Calculated properties

formula, space group, method, remark, formation energy per atom [eV/atom], measured
NbZnI4, C2/m, BEEF-vdW, -, -0.50, -
MgHfIrRh, F-43m, LDA, -, -0.86, -
Zn₃InGaSe₆, "R3m, no. 160", HSE06, doubtful: it includes the strain energy of another functional's geometry, -0.71, -
SnZn₃Te₄, "P-43m, no. 215", HSE06, -, -0.37, -
BaV2O6, Pbam, N12, -, -2.45, "BaV2O6 (C222): formation enthalpy = -2280 kJ/mol (298 K, thermochemical tables)"
RuCoNiAl₃, "P4mm, no. 99", PBEsol, -, -0.65, -
ZnTaF6, P312, r2SCAN, "doubtful: a missing or small moment may come from starting with too little spin, or none", -2.92, -
Y₂Cu₆B, "Fm-3m, no. 225", SevenNet-l3i5 (machine-learned potential), -, -0.03, -
SnPt2Se6, R-3, rVV10, doubtful: it relaxed to a cell whose proportions differ from the given one's by over 8%, -0.36, -
Sc₂InN, "P6₃/mmc, no. 194", PBEsol, -, -1.29, -
Ag₂AlGaS₂Te₂, "P1, no. 1", PET-MAD-S 1.6 (machine-learned potential), -, -0.57, -
SnPb₂Si₅, "Cm, no. 8", r2SCAN, -, 0.25, -
Cs4H4Se3S, Cm, r2SCAN+D3(BJ)-ATM, doubtful: it includes the strain energy of another functional's geometry, -0.89, -
Mg₄HgSe₂Te₃, "Imm2, no. 44", MACE-MPA-0 (machine-learned potential), -, -0.88, -
KAgO₂, "C2/c, no. 15", HSE06, -, -0.55, -
KBr₂Cl, "R-3m, no. 166", rSCAN, -, -1.05, -
Zn₃CdSb₈, "P1, no. 1", PBEsol+D3(BJ), doubtful: it includes the strain energy of another functional's geometry, 0.15, -
La2PtAu, R-3m, r2SCAN+SOC, -, -1.03, -
Ca₃Ag₂Ga, "P4/mmm, no. 123", PBEsol, -, -0.35, -
TaNbSi₃C₅, "P3m1, no. 156", PBEsol, -, 0.05, -
HfZnNiAl, F-43m, RPA@r2SCAN, -, -0.37, -
Li3CuCl4, R3m, r2SCAN+SOC, -, -1.69, -
CrFe₂I₆, "C2/m, no. 12", r2SCAN+rVV10, -, -0.64, -
VCrW, "I4mm, no. 107", optB86b-vdW, -, -0.06, -
MgGe₂, "R-3m, no. 166", PBEsol, -, -0.07, -
Sr₂ZnGa₃, "Cm, no. 8", LDA, doubtful: it includes the strain energy of another functional's geometry, -0.47, -
K4Pd2SO5, Cm, HSE06, -, -0.72, -
K2NiF4-type Rb₂ZnF₄, -, r2SCAN+D4+SOC, -, -2.87, -
LaMgAuAg, "R3m, no. 160", LAK, -, -0.51, -
MgSc₂ZrO, "P4/mmm, no. 123", r2SCAN, -, -1.27, -
La₄Se₃O₄, "Amm2, no. 38", r2SCAN+D3(BJ)-ATM, -, -3.16, -
Cu3Y2AlO6, C2/m, r2SCAN, -, -2.47, -